GaTa4Te4Se4 (F-43m): calculated and measured properties

### Volume
| source | value | notes |
|---|---|---|
| measured | 24.51 Å³/atom | 295 K, diffraction |
| PBEsol | 24.48 Å³/atom | calculated |
| PBE | 25.71 Å³/atom | calculated |
| r2SCAN+rVV10 | 24.88 Å³/atom | calculated |
| PET-MAD-S 1.6 (machine-learned potential) | 25.57 Å³/atom | calculated |
| r2SCAN | 25.34 Å³/atom | calculated |
| MACE-MPA-0 (machine-learned potential) | 25.75 Å³/atom | calculated |

### Lattice constant a
| source | value | notes |
|---|---|---|
| measured | 10.842 Å | 295 K, diffraction |
| r2SCAN | 10.96 Å | calculated |